Calculated properties

| Formula | Symmetry | System | Theory | Cell volume per atom [Å3/atom] | expt. |
|---|---|---|---|---|---|
| ordered W0.5Mo0.5N | Cm | - | LDA | 9.8 | - |
| CNV8 | P4/mmm | P = 3 GPa | PBE | 12.2 | - |
| 4H-CSi | - | +4.5% biaxial strain parallel to (0001) | SevenNet-0 (machine-learned potential) | 11.2 | unstrained CSi (R3m): volume = 10.36 Å³/atom (diffraction) |
| Cu2GeO4Sn | P-3m1 | - | MACE-MPA-0 (machine-learned potential) | 13.7 | - |
| C2GePb3 | Imm2 | - | MACE-MPA-0 (machine-learned potential) | 22.3 | - |
| AuBiCuSn | P3m1 | - | r2SCAN | 22.2 | - |
| SbTi3 | Pm-3n | - | CHGNet 0.3.0 (machine-learned potential) | 17.9 | volume = 17.76 Å³/atom (diffraction) |
| BInN2 | P3m1 | P = 6 GPa | PBE | 10.4 | - |